Computed values

Na3Sr3AsSb2 (P-62m), at 3 GPa by WC -> volume 27.5 A^3/atom
Zn2NH (R-3m, #166) by DFT-r2SCAN -> volume 10.2 A^3/atom
HfZrTa2N2 (Imma) by PET-OMat-S (machine-learned potential) -> volume 14.4 A^3/atom
Nb2Au (P-1, #2) by DFT-PBEsol -> volume 17.4 A^3/atom
Mg5Pd (P-62m, #189) by DFT-HSE06 -> volume 19.6 A^3/atom
NiCuAg3 (Cm), at 16 GPa by OFR2 -> volume 13.1 A^3/atom
Sc6CuAuIn4 (I4/mmm, #139), +1.5% biaxial strain in the (001) plane by MACE-MPA-0 (machine-learned potential) -> volume 21.5 A^3/atom
Ta2Mn2IrRh3 (Fmmm, #69) by DFT-HSE06 (remark: doubtful: it relaxed to a cell whose proportions differ from the given one's by over 8%) -> volume 14.9 A^3/atom
Co2HfGe2 (I4/mmm, #139) by DFT-PBEsol -> volume 14.0 A^3/atom
In3SbSe2 (I4/mmm, #139), +2.4% uniaxial strain along [110] by DFT-r2SCAN -> volume 26.5 A^3/atom
L10 FePt (P4/mmm), at 6 GPa by OFR2 -> volume 13.2 A^3/atom [experiment: FePt (P4/mmm) at ambient pressure: volume 13.70 Å³/atom (diffraction)]
Cs4Au4Se2TeS (Imm2) by vdW-DF3-opt1 -> volume 35.2 A^3/atom
Zr3SSe5 (P3m1, #156), +2% biaxial strain in the (0001) plane by GFN1-xTB (tight binding) (remark: doubtful: it relaxed to a cell whose proportions differ from the given one's by over 8%) -> volume 24.5 A^3/atom
Zr4RhCu (Cmmm, #65) by rev-vdW-DF2 -> volume 19.1 A^3/atom
Ba4SeTe3 (Cmmm, #65) by PET-MAD-S 1.6 (machine-learned potential) -> volume 41.8 A^3/atom
Ca2Au3Ga (Cm, #8) by DFT-HSE06 -> volume 22.2 A^3/atom
ZrCo2Al (I4/mmm, #139) by HISS (remark: doubtful) -> volume 15.2 A^3/atom
Ag2ZnSiS4 (Pc, #7) by r²SCAN+D3(BJ) -> volume 20.5 A^3/atom
AsP3O4F4 (P1, #1) by r²SCAN+D3(BJ) (remark: doubtful: it relaxed to a cell whose proportions differ from the given one's by over 8%) -> volume 15.9 A^3/atom
Sr2Mg3O5 (Immm, #71), +1.6% uniaxial strain along [001] by rigid-ion Morse (force field) -> volume 13.2 A^3/atom
SrGeN2 (I-42d, #122) by mBEEF -> volume 14.4 A^3/atom
HgO (R3m, #160) by BEEF-vdW (remark: doubtful: it relaxed to a cell whose proportions differ from the given one's by over 8%) -> volume 19.2 A^3/atom [experiment: HgO (Imm2): volume 16.13 Å³/atom (diffraction)]
SrCu (R-3m), -3% uniaxial strain along [0001] by DFT-HSE06 -> volume 31.6 A^3/atom
In4As2PSb (I-4, #82) by DFT-r2SCAN -> volume 29.3 A^3/atom
Y2CoRu3P4 (C222), -1% biaxial strain in the (001) plane by PET-OMat-S (machine-learned potential) -> volume 15.0 A^3/atom
Mo4AuC2As (P-6m2) by DFT-PBEsol -> volume 13.4 A^3/atom
CdSc3N (Pm-3m, #221) by SCAN -> volume 17.6 A^3/atom
Ba2ZrTiO6 (Fm-3m, #225) by DFT-PBEsol -> volume 13.5 A^3/atom
RbTlIn2Se2 (P-1, #2) by SOGGA -> volume 29.6 A^3/atom
HfZrPt2Ga4 (Amm2, #38), at 16 GPa by DFT-PBEsol -> volume 15.1 A^3/atom
HfTi2S6 (P-31m, #162) by r²SCAN+D3(BJ) -> volume 20.2 A^3/atom
ReO3-type WO3 by DFT-HSE06 -> volume 13.5 A^3/atom [experiment: WO3 (P21/c): volume 13.24 Å³/atom (diffraction)]